compound  symmetry  expt.  theory  calculated E$_{gap}$ [eV]
PdSeO3  P21/m  PdSeO3 (P21/m): optical gap 2.71 eV (nanostructure, 2 layers, UV-vis absorption)  LDA  0.98